| Formula | Symmetry | Case | expt. | Method | Remark | Result |
|---|---|---|---|---|---|---|
| hexagonal Gd5Si3 | P63/mcm | - | - | BEEF-vdW | - | formation enthalpy -0.65 eV atom⁻¹ |
| Gd3Ga5O12 garnet | - | structure relaxed at the r²SCAN level | band gap 5.66 eV (single crystal, spectroscopic ellipsometry and transmittance) | PBEsol-1/2 | - | calculated minimum direct energy gap 4.45 eV |
| demicheleite-(Br) (BiSBr) | - | - | volume 26.00 Å³/atom (diffraction) | revPBE | it relaxed far from the starting structure | average volume per atom 41.1 Å3/atom |
| cubic KF | Fm-3m | structure relaxed at the r²SCAN level | band gap 11.0 eV (NaCl structure, approximate value) | PBEsol with ACBN0's U's | - | calculated bandgap 10.24 eV |